DFT results

Cu2PbGeO4 (P-3m1, no. 164) by PBE → atomic volume 15.3 Å³ per atom
Bi2O2Se (I4/mmm) by PBE → atomic volume 19.1 Å³ per atom [expt.: volume = 18.49 Å³/atom (diffraction)]
TiO2 (titania) (P3221, no. 154) by r2SCAN → atomic volume 19.7 Å³ per atom [expt.: TiO2 (P42/mnm): volume = 10.40 Å³/atom (diffraction)]
hexagonal InGaO3 (P63/mmc), +2% biaxial strain in the (0001) plane by PET-OMAD-S (machine-learned potential) → atomic volume 11.8 Å³ per atom [expt.: unstrained InGaO3 (P63/mmc): volume = 11.42 Å³/atom (diffraction)]
NbN (niobium mononitride) (I41md, no. 109) by LAK → atomic volume 11.4 Å³ per atom [expt.: NbN (Fm-3m): volume = 10.50 Å³/atom (diffraction)]
BaPbSn2O6 (Pmm2, no. 25), under 16 GPa by LDA → atomic volume 12.5 Å³ per atom
MnSnN2 (P3m1) by rev-vdW-DF2 → atomic volume 14.7 Å³ per atom
SnPtS3Se (Ima2, no. 46) by r2SCAN → atomic volume 23.1 Å³ per atom